Benchmark for Cu2O(SeO3) (P213)

Highest zone-center phonon (calculated without LO-TO splitting). Calculations give 798 cm⁻¹ with r2SCAN. Measurements give 831 cm⁻¹ (cubic P2_13, single crystal, 20 K, IR reflectance).

Band gap. Calculations give 1.29 eV with r2SCAN, 1.29 eV with r²SCAN+rVV10, 2.11 eV with r²SCAN+U and 3.64 eV with HSE06. Experiment gives 2.5 eV (cubic chiral, single crystal, 15 K, spectroscopic ellipsometry).

Net moment. Calculations give 0.143 μB/atom with r2SCAN, 0.143 μB/atom with r²SCAN+U and 0.143 μB/atom with r²SCAN+rVV10. Measurements give 0.1429 μB (saturation moment per atom, single crystal, 2 K, SQUID magnetometry).

Bulk modulus. Calculations give 69 GPa with r²SCAN+U and 67.1 GPa with r2SCAN. Experiment gives 74.8 GPa (cubic, quoted from earlier high-pressure experiment).